1. ordered VHfS₃.₅Se₀.₅ (space group #156): PBE+D3(BJ) cell volume per atom 19 Å³/atom
2. GaSb3Se2Te4 (space group Pm): PBE+D3(BJ) cell volume per atom 28 Å³/atom
3. 3R-WS2 (space group R3m): GFN1-xTB (tight binding) cell volume per atom 17 Å³/atom; vs lab value: volume 17.74 Å³/atom (diffraction)
4. NaYO₂ (space group #166): MACE-MPA-0 (machine-learned potential) cell volume per atom 14 Å³/atom; vs lab value: NaYO2 (C2/c): volume 13.62 Å³/atom (diffraction)